First-principles data

Pb2HfTiO6 [P4/mmm, #123] by hybrid DFT (HSE06) => theoretical band gap 2.82 eV
Mg2CdZnO4 [P4/mmm], +2% biaxial strain in the (110) plane, other dimensions held by HSE06@PBE => theoretical band gap 1.65 eV
ScNbO4 [Cmmm] by GW (G0W0 from LDA) => theoretical band gap 3.56 eV [measured: ScNbO4 (monoclinic wolframite-type, P2/c): band gap 4.8 eV (powder, UV-vis diffuse reflectance)]
WPtSe4 [P2/m, #10] by DFT-LDA => theoretical band gap 0.00 eV
YAl2BN4 [P3m1, #156] by GW (G0W0 from PBE) => theoretical band gap 2.79 eV
TiO2 [P3_221, #154] by DFT (PBEsol) => theoretical band gap 3.39 eV [measured: TiO2 (tetragonal): band gap 3.05 eV]
InAu2N [P4/mmm, #123] by hybrid DFT (HSE06) => theoretical band gap 0.00 eV
NaBiSe2 [R-3m, #166] by HSE06@PBE => theoretical band gap 1.69 eV
ordered Ga0.75In0.25N [Pmmm, #47] by DFT (PBEsol) => theoretical band gap 0.00 eV [measured: Ga0.75In0.25N (alloy, P63mc): band gap 2.55 eV (film, 105 nm, 295 K, optical transmission)]
TiSiO4 [P6_3mc, #186], -0.5% biaxial strain in the (0001) plane by hybrid DFT (HSE06) => theoretical band gap 5.80 eV
ordered AlSe0.5S0.5 [Pmn2_1, #31], at 2 GPa by DFT-LDA => theoretical band gap 1.62 eV
AgTlSe2 [P3m1, #156] by DFT (PBE) => theoretical band gap 0.00 eV [measured: AgTlSe2 (phase not stated): band gap 0.72 eV]
Pb4CdSnTe6 [P-3m1, #164] by PBE0 => theoretical band gap 1.53 eV
K2NbSbO6 [Fm-3m, #225] by PBE0@PBE => theoretical band gap 4.58 eV
ordered In0.25Al0.75N [P3m1, #156], at 15 GPa by PBE0@PBE => theoretical band gap 3.47 eV
MoSeTe, sheet by rVV10 (remark: doubtful: the gap is so narrow that the bands may be crossed or inverted) => theoretical band gap 0.07 eV
Li2TaNbS6 [R3], +2% biaxial strain in the (0001) plane, other dimensions held by DFT (PBE) => theoretical band gap 0.96 eV
GaAl2N3 [P3m1, #156] by GW (G0W0 from PBEsol) => theoretical band gap 4.37 eV [measured: GaAl2N3 (alloy, P63mc): band gap 4.87 eV (film, optical transmittance and reflectance)]
Na3H6TaO7 [R3, #146] by hybrid DFT (HSE06) => theoretical band gap 5.93 eV
Na3As [Fm-3m, #225], -0.5% uniaxial strain along [110] by DFT (PBE) => theoretical band gap 0.26 eV
CsAsF6 [R-3, #148] by PBE0@PBE => theoretical band gap 9.13 eV
Cd2Zn2S3Se [P3m1, #156], +1.5% biaxial strain in the (0001) plane by B3LYP => theoretical band gap 2.20 eV
La3FeAl2O9 [P4/mmm, #123], +0.8% biaxial strain in the (001) plane by DFT (PBEsol) => theoretical band gap 0.00 eV
AsAlO3 [R3m], at 1.5 GPa by PW91 => theoretical band gap 3.69 eV